{"compound": "YBe₂", "space_group": "P6/mmm, no. 191", "method": "r2SCAN+rVV10", "formation energy per atom [eV per atom]": 0.0}
{"compound": "gamma′-vanadia", "method": "r2SCAN+U", "theoretical Eg (direct) [eV]": 2.33, "measured": "V2O5 (Pmmn): smallest direct gap = 2.3 eV (powder, diffuse reflectance)"}
{"compound": "Sr₂Pt(OH)₂S₂", "space_group": "C2/m, no. 12", "method": "r2SCAN meta-GGA", "magnetic moment per atom [μ_B/atom]": 0.0}
{"compound": "LiCa₆LaTi₈O₂₄", "space_group": "Pm, no. 6", "system": "H interstitial", "method": "derived from HSE06, and from a hydrogen-like model (on r2SCAN's band mass), and from the study of a defect (r2SCAN, against HSE06's band edges)", "ΔEf(H⁺) for EF at the donor level of hydrogen [eV]": 1.68}
{"compound": "Pt₂BP₇F₂₄ (101̄4) surface", "space_group": "R3m, no. 160", "method": "r2SCAN+rVV10", "specific surface energy [J m-2]": 0.1}
{"compound": "phenakite (beryllium silicate)", "system": "(213̄1) face", "method": "r2SCAN meta-GGA", "ionisation energy [eV]": 7.7}
{"compound": "TiSn4Ge3O12", "space_group": "I-42d", "method": "r2SCAN meta-GGA", "formation energy per atom [eV per atom]": -1.7}
{"compound": "Sc₃GeSi₄", "space_group": "Amm2, no. 38", "method": "r2SCAN meta-GGA", "density ρ [g/cm3]": 3.87, "ΔE vs. competing phases [meV/atom]": 44, "E_coh per atom [eV per atom]": 4.94, "DOS(EF) [per eV per atom]": 0.41}
{"compound": "HgZn₁₁Ga₂Al₂S₁₆Cl₄ (001) surface", "space_group": "P4̄, no. 81", "method": "HSE06, as a correction to r2SCAN+rVV10", "ionization energy of the lowest-energy surface (HSE06) [eV]": 8.83, "electron affinity χ calculated with HSE06 [eV]": 5.95}
{"compound": "AsPO₅", "space_group": "C2/c, no. 15", "method": "r2SCAN+rVV10", "V/N [Å³ per atom]": 11, "measured": "AsPO5 (P212121): volume = 11.14 Å³/atom (diffraction)"}
{"compound": "Ni₂RhO₆", "space_group": "P4₂/mnm, no. 136", "method": "r2SCAN meta-GGA", "remark": "the magnetic order is undecided", "magnetic moment per atom [μ_B/atom]": 0.3}
{"compound": "orthorhombic magnesium silicon nitride", "method": "a search for surface states (r2SCAN)", "remark": "may differ on a face or cut of like energy", "theoretical combined extension of occupied and unoccupied surface states into the gap [eV]": 2.05, "theoretical extension of filled surface states into the gap from the valence band edge [eV]": 0.76, "theoretical extension of empty surface states into the gap from the conduction band edge [eV]": 1.28}
{"compound": "lead fluosilicate", "space_group": "R3̄m, no. 166", "method": "r2SCAN+rVV10", "density ρ [g/cm3]": 6.13, "ΔE vs. competing phases [meV/atom]": -75, "E_coh per atom [eV per atom]": 4.86}
{"compound": "GaAl12", "space_group": "P-1", "method": "r2SCAN meta-GGA", "E_ads(F) from r2SCAN [eV]": -1.51}
{"compound": "BaZnOTe", "space_group": "P6₃mc, no. 186", "system": "substitutional Cu on the Zn site", "method": "the study of a defect (r2SCAN, against HSE06's band edges)", "defect formation energy for a midgap Fermi level, minimized over the allowed atomic chemical potentials [eV]": -0.01}
{"compound": "NaTa₇W₆Bi₂", "space_group": "P4/mmm, no. 123", "method": "r2SCAN meta-GGA", "formation energy per atom [eV per atom]": -0.1}